When bulk NTa (ε, hexagonal, P-62m) is measured, the band gap is 0 eV (a metal, no gap).
Task: estimate the r²SCAN+rVV10 result for the theta-NTa (11-20) surface (4.4 Å thin film).
Answer: computed band-gap energy 0.00 eV

Task: estimate the MACE-MPA-0 (machine-learned potential) result for BO₃Tl (R-3c, #167).
Answer: C44 35.48 GPa, frequency of the highest optical mode at Γ in the computed cell 1061 cm⁻¹, Hill-averaged Poisson ratio 0.332, vL (polycrystal) 4.700 km s⁻¹, polycrystalline transverse sound velocity 2.355 km s⁻¹ and Debye temperature derived from elastic moduli 342.9 K

Q: What does hybrid DFT (HSE06) give for the NaP (001) surface (P2₁2₁2₁, #19) (15.1 Å thin film)?
A: The VBM depth below vacuum is 2.83 eV.

Experiment gives Be3N2 (Ia-3) a band gap of 3.8 eV (film, ellipsometry).
Task: estimate the N12-SX result for hexagonal Be₃N₂.
Answer: computed band-gap energy 4.66 eV

Q: What does r²SCAN+rVV10 give for a neutral Zn-on-Sb antisite in CsTlZn2Sb2 (P-3m1) (24-atom cell, from the pure elements)?
A: The E_form is 2.09 eV.

Q: What does PET-OMAD-S (machine-learned potential) give for CaGaRhSr (R3m, #160)?
A: The lowest ω_opt(Γ) (< 0 if imaginary) is 84.05 cm⁻¹.

Task: estimate the r²SCAN-L result for a (0001) slab of CuZn₆Zr₂ (~11 Å thick, indexed on the ordered crystal's axes, outermost Zn replaced by Hg).
Answer: average DOS within approximately ±0.2 eV of the Fermi level 0.702 states/eV per atom

Q: What does hybrid DFT (HSE06) give for Mg₂O₃Zn (P4₂/mmc, #131)?
A: The computed largest Eg near the Fermi energy is 3.736 eV and the computed electronic gap between occupied and empty levels is 3.736 eV.